Simulation summary

r²SCAN+rVV10 run on InLu3Se6 (space group P21/m) finished: average volume per atom = 24.2 Å³/atom
DD-r²SCANH with spin-orbit coupling run on SnCs2O2Se (space group Cmcm) finished: calculated bandgap = 4.19 eV
r²SCAN+rVV10 run on CuLa2KTe6 (space group C2/c) finished: calculated bandgap = 0.00 eV
r2SCAN run on Cu3Ti5As6 (space group P-3m1) finished: average volume per atom = 16.5 Å³/atom
HSE06 with spin-orbit coupling run on BiAg2YSe4 (space group R-3m) finished: HSE06 direct–fundamental gap difference including SOC = 0.38 eV, SOC-induced band gap narrowing (HSE06) = 0.45 eV
HSEsol run on SrBa2TeO6 (space group C2/m) finished: formation energy = -2.48 eV/atom
r2SCAN run on VNbCrO6 (space group Cm) finished: calculated lowest direct bandgap = 0.54 eV
r²SCAN+U run on Mn2O3 (space group Cc) finished: maximum local magnetic moment = 3.46 Bohr magnetons, magnetization = 1.80 T, ferromagnetic stabilization energy relative to the lowest competing magnetic order = 9.5 meV per magnetic atom [observed: Mn2O3 (Pbca): ordered moment = 3.1 μB (for Mn, 2 K, neutron powder diffraction)]
PBE run on AlPtHfLi (space group F-43m) finished: mass per unit volume = 10.69 g/cm3, formation energy ΔEcp relative to the most competing phases = -97 meV atom⁻¹, cohesive energy Ec = 5.11 eV/atom
PBE+U run on Cr3Mn2LiO8 (space group R3m) finished: calculated bandgap = 0.56 eV
r2SCAN run on V3O6H (space group Cm) finished: average volume per atom = 8.9 Å³/atom
PBE0 run on FeKRb2F6 (space group Fm-3m) finished: magnetization M = 0.00 Bohr magnetons per atom
HSE06 run on Sn2RbIF4 (space group C2/m) finished: magnetization M = 0.00 Bohr magnetons per atom
r2SCAN run on PtNiLa2Ge6 (space group P4mm) finished: mass per unit volume = 8.21 g/cm3, formation energy ΔEcp relative to the most competing phases = 16 meV atom⁻¹, cohesive energy Ec = 4.86 eV/atom, N(EF) = 0.24 per eV per atom
r2SCAN run on AlPtSc (space group P-62m) finished: average volume per atom = 17.5 Å³/atom
r²SCANh run on CuOHF (space group P21/c) finished: formation energy = -1.36 eV/atom
r2SCAN run on K3NiSiO5 (space group Pc) (remark: the magnetic order is undecided) finished: magnetization M = 0.10 Bohr magnetons per atom
r²SCAN+U run on FeBeF4 (space group Cmcm) finished: calculated lowest direct bandgap = 3.63 eV
r2SCAN run on Ni6Co2MgCa3 (space group R3m) finished: calculated bandgap = 0.00 eV
PBE run on Pt3Cs2S4 (space group Fmmm) finished: calculated lowest direct bandgap = 1.70 eV
r²SCAN+U run on La2NiAlO6 (space group R32) finished: formation energy = -3.08 eV/atom
PBEsol+DMFT at 600 K, paramagnetic run on Mn7O8 (space group Fm-3m), double counting: following, kelvin: 600 finished: band gap of the paramagnetic state from DMFT = 2.8 eV, largest persistent on-site moment along one axis in the paramagnetic DMFT solution = 4.8 Bohr magnetons, maximum instantaneous local moment along a single axis (DMFT) = 4.85 Bohr magnetons
PBE run on V3AsN (space group Cmcm) finished: mass per unit volume = 6.69 g/cm3, formation energy ΔEcp relative to the most competing phases = 38 meV atom⁻¹, cohesive energy Ec = 5.64 eV/atom, N(EF) = 0.96 per eV per atom
r²SCAN+rVV10 run on MnRb3Br5 (space group Cmcm) finished: magnetization M = 0.00 Bohr magnetons per atom